Computed values

crystal & space group & case & theory & remark & result & measured \\
\hline
FeMnO$_3$ & R3c, No. 161 & - & r2SCAN & - & calculated energy band gap 0.0 eV & - \\
GaZnAg$_4$La$_2$ & R$\bar{3}$m, No. 166 & - & LDA & - & average volume per atom 21 A^3/atom & - \\
Ir2Ni6GeSi7 & Pm & +1% biaxial strain in the (001) plane & PBEsol & - & density of states within about 0.4 eV of the Fermi energy 0.270 states/eV per atom; energy difference ΔE with respect to the unstrained lattice 2.218 meV atom⁻¹; ⟨σ$_∥$⟩ (tension positive) 2.834 GPa & - \\
Al$_2$GaScN$_4$ & P$\bar{4}$2m, No. 111 & +2.25% shear, axes [001] and [100] & PBE & - & conduction-band effective mass 0.31 mₑ & - \\
zinc-blende BiIn & - & -0.8% (110) biaxial strain & PBE & doubtful & density of states within about 0.2 eV of the Fermi energy 0.114 states/eV per atom & - \\
Hg$_4$SeTe$_3$ & P$\bar{4}$3m, No. 215 & uniaxial [111] strain of -3.6% & SevenNet-0+D3(BJ) (machine-learned potential) & without LO-TO splitting & highest Γ-point phonon frequency 163 1/cm & - \\
NiPdCo & P3m1, No. 156 & - & EAM (force field) & - & average volume per atom 13 A^3/atom & - \\
MnCs$_2$Te$_2$ & Ibam, No. 72 & - & LDA & - & maximum local spin moment 4.218 Bohr magnetons & - \\
PdLi$_2$O$_2$ & Immm, No. 71 & +3% biaxial (100) strain at constant perpendicular cell length & r2SCAN+D3(BJ) & - & direction-averaged optical dielectric constant 4.774 & - \\
LuYSi$_2$O$_7$ & C2/m, No. 12 & - & r2SCAN & - & enthalpy of formation -3.5 eV atom⁻¹ & - \\
Ta$_3$HfSi$_4$ & Pmmm, No. 47 & - & PET-OMAD-S (machine-learned potential) & - & average volume per atom 16 A^3/atom & - \\
SnGe$_3$ & R3m, No. 160 & uniaxial [11$\bar{2}$0] strain of -1.5% & LDA & - & average volume per atom 24 A^3/atom & - \\
PdCs$_2$Cl$_6$ & Fm$\bar{3}$m, No. 225 & - & PBEsol & - & average volume per atom 29 A^3/atom & - \\
Mo$_4$SeTe$_7$ & P3m1, No. 156 & - & PBEsol & doubtful & conduction-band effective mass 0.81 mₑ & - \\
CdZnTe2 & R3m & - & WC & - & hole effective mass (harmonic mean over directions) 0.131 mₑ & - \\
SnGe$_3$C$_4$ & R$\bar{3}$m, No. 166 & - & r2SCAN & - & total energy with respect to the Pm-ordered phase 24.86 meV atom⁻¹ & - \\
RhSc$_6$Te$_2$ & P$\bar{6}$2m, No. 189 & - & LDA & - & density of states within about 0.2 eV of the Fermi energy 1.137 states/eV per atom & - \\
Zn$_4$Se$_3$Te & Pmm2, No. 25 & - & Stillinger-Weber (force field) & - & VRH shear modulus G 32.10 GPa; VRH Young's modulus 83.96 GPa; polycrystalline Poisson's ratio ν (Hill average) 0.308; longitudinal acoustic velocity (polycrystalline average) 4.646 km/s; polycrystalline shear wave velocity 2.449 km/s; Debye temperature from elastic constants 281.5 K & - \\
wurtzite BN & - & +0.8% (10$\bar{1}$0) biaxial strain & PBEsol & without LO-TO splitting & highest Γ-point phonon frequency 1106 1/cm & unstrained BN (hexagonal, AA' stacking, P63/mmc): highest zone-centre phonon 1367 cm⁻¹ (infrared spectroscopy) \\
SiSn & C2/c, No. 15 & -0.5% (001) biaxial strain & PBE & - & calculated minimum direct band gap 0.492 eV & - \\
Zn2SnGeO6 & R3 & -4.5% biaxial strain in the (0001) plane & PBE & - & calculated minimum direct band gap 1.282 eV & - \\
Al$_2$NiCo & P4/mmm, No. 123 & - & PBEsol & - & average volume per atom 12 A^3/atom & - \\
Mo$_2$SeTe$_3$ & P3m1, No. 156 & - & PBE & doubtful: it includes the strain energy of another functional's geometry & enthalpy of formation -0.4 eV atom⁻¹ & - \\
Cu$_2$CaO$_2$ & I4$_1$/amd, No. 141 & pressurized to 10 GPa & PET-MAD-S 1.6+D3(BJ) (machine-learned potential) & - & average volume per atom 12 A^3/atom & - \\
anti-CdCl2-type Cs$_2$O & - & -2.25% (0001) biaxial strain & RPBE & doubtful: it relaxed to a cell whose proportions differ from the given one's by over 8%; without LO-TO splitting & highest Γ-point phonon frequency 271 1/cm & - \\
ZnMg$_2$O$_3$ & P3m1, No. 156 & P3m1-type order, 17% pairs of dissimilar atoms & MACE-MPA-0 (machine-learned potential) & - & total energy minus that of the P3m1 configuration in which 33% of pairs are unlike 2.593 meV atom⁻¹ & - \\
Ag & - & +3% strain along [110], no Poisson relaxation & PBE & - & density of states within about 0.2 eV of the Fermi energy 0.269 states/eV per atom; Fermi velocity averaged over the Fermi surface 14.05 10⁵ m/s & - \\
NbZrSr$_2$O$_6$ & P4/mmm, No. 123 & pressurized to 1.5 GPa & PBE & - & volumetric change -0.911 % & - \\
HgCd$_3$S$_2$Se$_2$ & Pmm2, No. 25 & +1.5% (100) biaxial strain & PBE+D3(BJ) & doubtful: the gap is so narrow that the bands may be inverted & conduction-band effective mass 0.04 mₑ & - \\
Ga$_4$TeSe$_2$S & P3m1, No. 156 & - & PBE+D3(BJ) & - & average volume per atom 25 A^3/atom & - \\
Ga$_2$NAs & P3m1, No. 156 & +1% (10$\bar{1}$0) biaxial strain & PBE & - & density of states within about 0.2 eV of the Fermi energy 0.150 states/eV per atom; energy difference ΔE with respect to the unstrained lattice 1.784 meV atom⁻¹; ⟨σ$_∥$⟩ (tension positive) 1.627 GPa; Fermi velocity averaged over the Fermi surface 4.422 10⁵ m/s & - \\
RuZrPb$_2$O$_6$ & Fm$\bar{3}$m, No. 225 & - & SevenNet-0 (machine-learned potential) & - & lowest q = 0 optical phonon frequency ν$_{opt}$ (minus sign if imaginary) -161.8 1/cm & - \\